First-principles data

According to HISS+SOC, MoGeAs (No. 129) (at the lattice parameters of NbGeAs) has a computed band-gap energy of 0.00 eV. According to HSE03, CdGa₂S₄ (No. 111) has a computed band-gap energy of 2.62 eV. Measurements on CdGa2S4 (I-4) find a band gap of 3.44 eV (single crystal, photoelectric measurements). At the optB86b-vdW level, BaLa₂ZrO₆ (No. 146) shows a computed band-gap energy of 3.92 eV. According to HSE, Cd₃Te₂Cl₂ (No. 199) (at the lattice parameters of Hg₃Te₂Cl₂) has a computed band-gap energy of 2.36 eV. According to HSE, Ag₂NiGeS₄ (No. 82) (remark: doubtful: the run may have ended in a false, metastable or unconverged electronic or spin state) has a computed band-gap energy of 0.00 eV. At the r²SCAN level, Sn2GeSi (P-4m2) (at 2 GPa) shows a computed band-gap energy of 0.35 eV. According to DSH, Mg3CdHg2Te6 (C2/m) has a computed band-gap energy of 1.62 eV. According to r2SCAN0, MgCdS₂ (No. 8) has a computed band-gap energy of 4.14 eV. According to HSE, Nb₄N₅ (No. 87) ((001) plane strained biaxially by -0.8%) has a computed band-gap energy of 0.00 eV. At the HSE level, SrPtAl₃ (No. 107) shows a computed band-gap energy of 0.00 eV. At the LDA level, V₂CGe (No. 194) shows a computed band-gap energy of 0.00 eV. As measured, it has a band gap of 0 eV (MAX phase, a metal, no gap). According to LDA, Cu₂ZrP₂ (No. 164) (+4.5% [0001] uniaxial strain) has a computed band-gap energy of 0.00 eV. At the HSEsol level, SnGe (No. 12) (under 8 GPa) shows a computed band-gap energy of 0.57 eV. According to mBJ, MgZn5S3Se3 (P3m1) has a computed band-gap energy of 3.00 eV. At the evGW0@r2SCAN level, BiInO3 (R-3) shows a computed band-gap energy of 2.71 eV. According to HISS, Ti₃RuCN (No. 44) has a computed band-gap energy of 0.00 eV. At the HSE06+D3(BJ) level, HfSnS₃Te (No. 156) shows a computed band-gap energy of 0.00 eV. According to GGA-PBEsol, Zn₂TeSe (No. 115) has a computed band-gap energy of 0.92 eV. When ZnSe0.5Te0.5 (alloy, F-43m) is measured, the band gap is 2.3 eV. According to HSE, Sc₂ZnGeN₄ (No. 82) ((110) plane strained biaxially by +1.6%) has a computed band-gap energy of 3.92 eV. According to HSE, Rb₂TeS₂ (No. 36) ((001) plane strained biaxially by +2%) has a computed band-gap energy of 1.95 eV. According to HSE, chalcopyrite AgInTe₂ has a computed band-gap energy of 0.96 eV. Experiment gives it a band gap of 0.96 eV. According to HSE, Hg7S5Se2 (R3m) has a computed band-gap energy of 0.00 eV. According to HSE, AgGaSe₂O₈ (No. 12) has a computed band-gap energy of 3.17 eV. According to LAK, orthorhombic GeS (No. 62) (sheared by +4.5% between the [010] and [100] axes) has a computed band-gap energy of 1.49 eV. In experiments on unstrained GeS (orthorhombic, Pnma), the band gap is 1.65 eV (direct).